Simulation summary

At the PET-OMat-S (machine-learned potential) level, AuCuSnBi (11-20) (space group #156) (d<sub>slab</sub> = 6.7 Å) shows a specific surface energy of 0.53 J/m^2. At the PET-OMAD-S (machine-learned potential) level, the (11-20) surface of TiSiC2 (space group P3m1) (9.7 Å film) shows a specific surface energy of 1.95 J/m^2. At the PBE level, GeSi<sub>2</sub>N<sub>4</sub> (space group #11) shows a calculated minimum direct band gap of 3.892 eV. At the PBEsol level, tetragonal caesium bifluoride shows an average ε<sub>∞</sub> of 2.161, a long-wavelength index of refraction (isotropic average) of 1.470 and a Δn (n<sub>e</sub> − n<sub>o</sub>) of 0.002. At the r2SCAN level, a neutral vacant La site (Va<sub>La</sub>) in A-lanthanum(III) oxide (supercell size: 30 atoms) shows a total magnetization of the cell of 3 μ_B and a maximum atom-resolved spin moment of 0.411 μ_B. At the PBE0@PBE level, AlGa<sub>2</sub>P<sub>3</sub> (space group #36) shows a calculated energy gap of 3.02 eV. Experiment gives undoped W0.5Mo0.5S2 (alloy, P63/mmc) a band gap of 1.4 eV (photoluminescence at ambient conditions). According to rSCAN, substitutional Nb on the Mo site (Nb<sub>Mo</sub>) in ordered W<sub>0.5</sub>Mo<sub>0.5</sub>S<sub>2</sub> (space group #187) (+3% biaxial strain in the (0001) plane, 1/4 doping) (remark: doubtful) has a calculated widest band gap in the vicinity of the Fermi level of 0.351 eV. According to PBEsol, Br substituting for S in Li2AgNbS4 (space group P-42m) (6.25% Br) has a unit-cell parameter a of 6.102 angstrom, a lattice parameter c of 5.776 angstrom, an average of the 4 shortest interatomic distances from the doping site of 2.782 angstrom and a relative change in mean atomic volume of 1.083 %.